DFT results

We ran PBEsol on ZrNbC2 (P4/mmm, #123) (at the lattice parameters of TiNbC2) and found that its average DOS within approximately ±0.2 eV of the Fermi level is 0.284 states/eV per atom and its average Fermi velocity is 7.132 10⁵ m/s. When NbGe2O6 (P-31m, #162) is calculated with TASK (remark: doubtful: a missing or small moment may come from starting with too little spin, or none), the average DOS within approximately ±0.2 eV of the Fermi level is 0.410 states/eV per atom. When CaIrO3 (P6_322, #182) ((0001)-plane biaxial strain: +1.5%, cell clamped out of plane) is calculated with LDA, the average DOS within approximately ±0.2 eV of the Fermi level is 0.564 states/eV per atom. When CuCo5 (Cmmm, #65) is calculated with HISS, the average DOS within approximately ±0.2 eV of the Fermi level is 0.264 states/eV per atom, the spin polarization near the Fermi level is -27.06 % and the largest atomic spin magnetic moment is 2.308 Bohr magnetons. When Co2Au6Ni (Fmmm) is calculated with N12, the average DOS within approximately ±0.2 eV of the Fermi level is 1.123 states/eV per atom, the spin polarization near the Fermi level is -71.35 % and the largest atomic spin magnetic moment is 1.694 Bohr magnetons. We ran HSE06 on Y3AsS (P2_1/m, #11) and found that its average DOS within approximately ±0.2 eV of the Fermi level is 0.448 states/eV per atom. We ran vdW-DF-cx on YIrIn (C2/m, #12) (at the lattice parameters of YCoIn) and found that its average DOS within approximately ±0.2 eV of the Fermi level is 0.621 states/eV per atom. We ran r²SCAN on Pt2In (P6_3/mmc, #194) and found that its average DOS within approximately ±0.2 eV of the Fermi level is 0.262 states/eV per atom. When Zr2Si (I4/mcm) is calculated with PBEsol, the average DOS within approximately ±0.2 eV of the Fermi level is 0.544 states/eV per atom. When Ta2Al3 (Cmcm) (at 10 GPa) is calculated with r²SCAN, the average DOS within approximately ±0.2 eV of the Fermi level is 0.534 states/eV per atom. We ran OFR2 on Hf3Mn2Ag (P4/mmm, #123) (under 15 GPa pressure) and found that its average DOS within approximately ±0.2 eV of the Fermi level is 0.649 states/eV per atom. We ran r²SCAN on NiCuAl (Imma) (at 4.5 GPa) and found that its average DOS within approximately ±0.2 eV of the Fermi level is 0.472 states/eV per atom. When Zr3SSe3Te2 (P3m1, #156) (under biaxial strain of -2.4% in the (0001) plane) is calculated with rev-vdW-DF2, the average DOS within approximately ±0.2 eV of the Fermi level is 0.274 states/eV per atom, the E_strained − E_unstrained is 9.987 meV atom⁻¹ and the mean in-plane normal stress in the tension-positive convention is -2.397 GPa. When CrSe (P63/mmc) is calculated with vdW-DF-cx, the average DOS within approximately ±0.2 eV of the Fermi level is 0.531 states/eV per atom, the spin polarization near the Fermi level is 36.89 % and the largest atomic spin magnetic moment is 3.849 Bohr magnetons. In the lab, it shows an ordered moment of 2.9 μB (powder, for Cr, in the basal plane, neutron diffraction). When rock salt GaTe (Fm-3m, #225) (under 2 GPa pressure) is calculated with HISS, the average DOS within approximately ±0.2 eV of the Fermi level is 0.352 states/eV per atom and the average Fermi velocity is 12.66 10⁵ m/s. When LaIrZn (P-62m, #189) is calculated with PBEsol, the average DOS within approximately ±0.2 eV of the Fermi level is 0.475 states/eV per atom.